Computed values

Calculations on SrCaFe2O6 [P4/mmm] with DFT-PBE yield a lattice constant a of 5.387 Å, a lattice constant c of 3.812 Å, a density of 5.034 g/cm³ and a mean distance to the nearest neighbour of 2.061 Å. Calculations on CoCuAl [F-43m] with DFT (LDA) yield a density of states within about 0.2 eV of the Fermi level of 0.795 states/eV per atom and a mean Fermi velocity of 3.171 10⁵ m/s. Calculations on NiCu2Zn [P4/mmm] (+2% biaxial strain in the (001) plane) with DFT-PBE yield a density of states within about 0.2 eV of the Fermi level of 0.285 states/eV per atom and a mean Fermi velocity of 6.457 10⁵ m/s. With DFT-PBEsol, we obtain for InGa2As2Sb [I-4m2] (+2.4% shear strain between [110] and [001]) a mean distance to the nearest neighbour of 2.533 Å, a shortest distance from Sb to its first shell of neighbours of 2.613 Å and a longest distance from Sb to its first shell of neighbours of 2.630 Å. With MACE-MPA-0 (machine-learned potential), we obtain for Co3Pt2Ni3 [P4mm] a lowest optical phonon at the zone centre (negative if imaginary) of 97.40 cm⁻¹. With DFT-r2SCAN, we obtain for Cd4HgS5 [Imm2] a formation energy of -0.70 eV per atom. With PET-OMAD-S (machine-learned potential), we obtain for La2NP [R-3m] (-1% biaxial strain in the (0001) plane) a lowest optical phonon at the zone centre (negative if imaginary) of -56.54 cm⁻¹. With PET-MAD-S 1.6 (machine-learned potential), we obtain for Cs2CdPbBr6 [P4/mmm] a volume of 38.1 Å³ per atom. Calculations on ScGa2AlO6 [R-3] (R-3 order with 100% unlike pairs) with DFT-PBE yield a bulk modulus of 194 GPa. Calculations on VO2 [I4/mmm] with SevenNet-0 (machine-learned potential) yield a volume of 24.8 Å³ per atom. As measured, VO2 (P21/c) has a volume of 9.79 Å³/atom (diffraction). Calculations on GaYP2 [P3m1] with DFT (LDA) yield a formation energy of -0.56 eV per atom. With revPBE, we obtain for CaLaNi2S6 [Fm-3m] (remark: doubtful: it includes the strain energy of another functional's geometry) a formation energy of -0.72 eV per atom. With DFT-PBEsol, we obtain for HfTa4C5 [R-3m] (+1% biaxial strain in the (0001) plane) a strain normal to the (0001) plane of -0.699 %. Calculations on TiW [Pm-3m] with DFT-r2SCAN yield a volume of 15.9 Å³ per atom. With DFT-PBEsol, we obtain for A15 V3Si (+0.5% biaxial strain in the (001) plane) an energy relative to the unstrained cell of 0.086 meV/atom and a mean in-plane stress, positive in tension of 0.990 GPa. With DFT (LDA), we obtain for Mn2Fe3Ni7 [Fmmm] a magnetic moment of 1.38 μB per atom.